Calculated properties

Calculations on orthorhombic CsRb2TaS2Se2 (space group #42) with r²SCAN yield a hole mass (harmonic mean over directions) of 1.609 m_e, a shear modulus (Hill average) of 7.35 GPa, a Young's modulus (Hill average) of 19.12 GPa, an energy of mixing from Rb3TaS2Se2 and Cs3TaS2Se2 in the Fmm2 structure of -6.871 meV/atom, a Poisson's ratio (Hill average) of 0.301 and a longitudinal speed of sound in a polycrystal of 2.527 km/s. With MS-PBEl, we obtain for the (110) surface of tetragonal MoIr2Al (space group #123) (film thickness 6.0 Å) a work function of 4.79 eV. With DFT-LDA, we obtain for PtPd3Te5Se3 (space group P1) (remark: doubtful: it includes the strain energy of another functional's geometry) an energy of formation of -0.37 eV/atom. With GGA-PBEsol, we obtain for neutral V_{Te} (site 1 of 6) in monoclinic Cd4HgZnTe6 (space group #8) (36-atom supercell, elemental reference states) a defect formation energy of 2.51 eV. With GGA-PBEsol, we obtain for Fe_{Co} (site 4 of 4) in trigonal CoCu (space group #156) (x_Fe = 25%) a density of states within about 0.4 eV of the Fermi level of 0.816 states/eV per atom, a spin polarisation near the Fermi level of -29.87 %, a net spin moment of the cell of 6.887 μB and a largest spin moment on one atom of 2.235 μB. With r²SCAN, we obtain for neutral V_{C} (site 2 of 6) in trigonal GeSi3C3Sn (space group #156) (48-atom supercell, elemental reference states) a defect formation energy of 2.77 eV. With HSE, we obtain for Sn_{Si} in wurtz-stannite Ag2CdSiS4 (1 out of 4) a calculated widest gap near the Fermi level of 2.029 eV and a calculated gap between filled and empty levels of 2.029 eV. As measured, undoped Ag2CdSiS4 (Pmn21) has a band gap of 2.56 eV (powder, diffuse reflectance). Calculations on hexagonal La3Rh2In3 (space group #189) with PET-OMat-S (machine-learned potential) yield a lowest optical phonon at the zone centre (negative if imaginary) of 49.16 cm⁻¹. Calculations on trigonal SrMgCu2Ga2 (space group #164) with SG4 yield a density of states within about 0.2 eV of the Fermi level of 0.388 states/eV per atom. With r²SCAN, we obtain for the (11-20) surface of rhombohedral InSnBr3 (space group #148) (film thickness 7.8 Å) an electron affinity of 3.36 eV. With vdW-DF3-opt1, we obtain for rhombohedral AuCoS2 (space group #166) a calculated widest gap near the Fermi level of 0.234 eV and a calculated gap between filled and empty levels of 0.234 eV. With MS1, we obtain for the (101) surface of Y6In3O2 (space group I4/mmm) (9.1 Å film) a work function of 2.61 eV.